Computed values

Task: estimate the DFT (PBE) result for Cu6GaSn (P-6m2) (1 + 1 superlattice).
Answer: density of electronic states g(E) within roughly 0.4 eV on either side of the Fermi level 0.309 states/eV per atom

Task: estimate the DFT-LDA result for VWSeSTe2 (P3m1, no. 156) (superlattice with a 2 + 2 repeat).
Answer: volume 20.7 Å³/atom

Q: What does SevenNet-0 (machine-learned potential) give for Li4TeSeO6 (P1, no. 1) (superlattice with a 1 + 1 repeat)?
A: The incompressibility is 39 GPa.

Q: What does MACE-MPA-0 (machine-learned potential) give for TlRbYb2S2Se2 (R3m, no. 160) (superlattice with a 1 + 1 repeat)?
A: The elastic stiffness c44 is 7.96 GPa.

Q: What does DFT (PBE) give for Mg2TeSe (P4/nmm, no. 129) (superlattice with a 2 + 2 repeat)?
A: The volume is 23.9 Å³/atom.

Q: What does PBE+D3(BJ) give for a freestanding sheet of Y2Te2Se?
A: The VBM depth below vacuum is 5.69 eV.

Q: What does HSE06 hybrid DFT give for TiSnO4 (Cmmm) (1 + 1 superlattice)?
A: The computed energy gap is 3.19 eV.

Task: estimate the r2SCAN meta-GGA result for Al4Ni3Mn (P4/mmm, no. 123).
Answer: magnetic moment per atom 0.31 Bohr magnetons per atom

Task: estimate the DFT-LDA result for a freestanding sheet of WS2.
Answer: VBM depth below vacuum 5.95 eV

Task: estimate the r2SCAN+rVV10 result for a freestanding sheet of InTe.
Answer: VBM depth below vacuum 5.73 eV

Task: estimate the rev-vdW-DF2 result for AlYN2 (P3m1, no. 156).
Answer: computed energy gap 1.83 eV

Q: What does PBE+D3(BJ) give for WSeS (P-3m1, no. 164) (superlattice with a 2 + 2 repeat)?
A: The effective mass of electrons is 0.50 m0.

Task: estimate the DFT (PBE) result for MoGeSi (I4mm, no. 107).
Answer: ΔH_f -0.29 eV atom⁻¹

Experiment gives CoPt (P4/mmm) a formation enthalpy of -25 kJ/mol, or -0.13 eV/atom (thermochemical compilation).
Q: What does PET-OMat-S (machine-learned potential) give for CoPt (P4/nmm) (4 + 4 superlattice)?
A: The ΔH_f is 0.00 eV atom⁻¹.

Task: estimate the HSE06 hybrid DFT result for ScLiSeS (P3m1, no. 156) (superlattice with a 2 + 2 repeat).
Answer: computed energy gap 1.76 eV

Task: estimate the PBE+D3(BJ) result for a sheet of Sb2SeTe2.
Answer: computed energy gap 0.86 eV

Task: estimate the r2SCAN+D3(BJ) result for TiHfSe2Te2 (P3m1, no. 156) (remark: doubtful).
Answer: density of electronic states g(E) within roughly 0.4 eV on either side of the Fermi level 0.242 states/eV per atom

Q: What does r2SCAN meta-GGA give for a sheet of MoSeTe (two layers, turned 180°, Te over Mo) (remark: doubtful)?
A: The VBM depth below vacuum is 5.68 eV.

Task: estimate the PET-MAD-S 1.6 (machine-learned potential) result for ZnSrNF (P4/nmm, no. 129).
Answer: ΔH_f -1.79 eV atom⁻¹

Q: What does r2SCAN+D3(BJ) give for CaH2 (Fm-3m)?
A: The incompressibility is 46 GPa.

Task: estimate the GFN1-xTB (tight binding) result for SiGeC6 (P-4m2, no. 115) (superlattice with a 2 + 2 repeat).
Answer: volume 8.4 Å³/atom

Task: estimate the HSE06 hybrid DFT result for a freestanding sheet of GeSb2S4 (remark: doubtful).
Answer: VBM depth below vacuum 6.33 eV

Q: What does rSCAN give for AlInGa2Sb4 (P222) (1 + 1 superlattice)?
A: The density of electronic states g(E) within roughly 0.4 eV on either side of the Fermi level is 0.378 states/eV per atom.

In the lab, HgSe (F-43m) shows a volume of 28.15 Å³/atom (diffraction).
Q: What does DFT (PBEsol) give for wurtzite HgSe (P6_3mc, no. 186) (remark: doubtful)?
A: The volume is 29.1 Å³/atom.